Crystal; Space group; Case; Theory; Remark; Cell volume per atom [Å3/atom]; measured
BaAgAs; No. 194; -; PBEsol; -; 26.9; volume 27.32 Å³/atom (diffraction)
ordered Si0.5Ge0.5O2; No. 1; -; SevenNet-l3i5 (machine-learned potential); -; 18.6; -
MnWO5; No. 85; -; PBE+U; -; 12.7; -
wurtzite AlSb; P63mc; +1% biaxial strain in the (11-20) plane; PBEsol; -; 29.5; unstrained AlSb (F-43m): volume 28.86 Å³/atom (diffraction)
AlGa2SbAs2; P3m1; +3% biaxial strain in the (10-10) plane; PBEsol; -; 25.7; -
Fe9CoPtPd; Pm; +0.8% uniaxial strain along [001]; PET-OMat-S (machine-learned potential); -; 12.6; -
Sn2GeTe3; P-3m1; -; MS2; -; 29.1; -
ZrTiNbN3; No. 44; -0.75% uniaxial strain along [100]; PBE; -; 10.8; -
Ta2Mo2O11; No. 166; at 2 GPa; MACE-MPA-0+D3(BJ) (machine-learned potential); -; 15.9; -
Cr2O3; R-3c; +0.75% uniaxial strain along [11-20]; CHGNet 0.3.0 (machine-learned potential); -; 10.3; unstrained Cr2O3 (R-3c): volume 9.64 Å³/atom (diffraction)
Co7Ni; No. 25; +0.75% biaxial strain in the (001) plane; PET-OMat-S (machine-learned potential); -; 10.9; -
NaMnF4; P21/c; +3% biaxial strain in the (001) plane; PET-OMat-S (machine-learned potential); -; 14.1; unstrained NaMnF4 (P21/c): volume 12.78 Å³/atom (diffraction)
TiVO3; R-3; +2% biaxial strain in the (11-20) plane; PET-OMat-S (machine-learned potential); -; 11.3; -
double perovskite Sr2TiMoO6; No. 225; -; PBEsol; -; 12.1; -
Ba2BiTaO6; No. 123; at 16 GPa; LDA; -; 14.0; -
Bi2Sb2Se3Te3; Cm; -; PBE+D3(BJ); -; 29.7; -
LiPd; No. 187; +1.5% biaxial strain in the (10-10) plane; PET-OMAD-S (machine-learned potential); -; 13.8; unstrained LiPd (P-6m2): volume 13.85 Å³/atom (diffraction)
TiTaC2; No. 166; -; PET-MAD-S 1.6 (machine-learned potential); -; 10.6; -
VWN2; Pmm2; -; PET-OMat-S (machine-learned potential); -; 9.5; -
theophrastite (H2NiO2); -; -; rev-vdW-DF2; -; 7.6; volume 7.80 Å³/atom (293 K, diffraction)
ordered InP0.5Sb0.5; No. 115; -; SevenNet-0 (machine-learned potential); -; 31.3; -
KNaWCl6; No. 216; -; SevenNet-0 (machine-learned potential); -; 27.1; -
FeCoB; No. 38; +3% uniaxial strain along [100]; PBE; -; 8.9; -
B2 AuZn; Pm-3m; -; PBE; -; 16.2; volume 16.23 Å³/atom (diffraction)
Sn3CdZnSe5; No. 8; -; PBE; -; 26.1; -
Co3NiSi8; R-3m; -; PBEsol; -; 12.6; -
SrGaAl2As; No. 156; -; AM05; -; 23.0; -
GaAlNSb; No. 156; -; LDA; -; 18.2; -
KAsGeO; R3m; -; r2SCAN; -; 32.6; -
ordered Sn0.5Si0.5C; No. 115; -; LDA; -; 12.8; -
Mn2PCl; No. 8; -; PBE; -; 18.8; -
W4S3Se5; P3m1; -1% biaxial strain in the (0001) plane; GFN1-xTB (tight binding); doubtful: it relaxed to a cell whose proportions differ from the given one's by over 8%; 17.8; -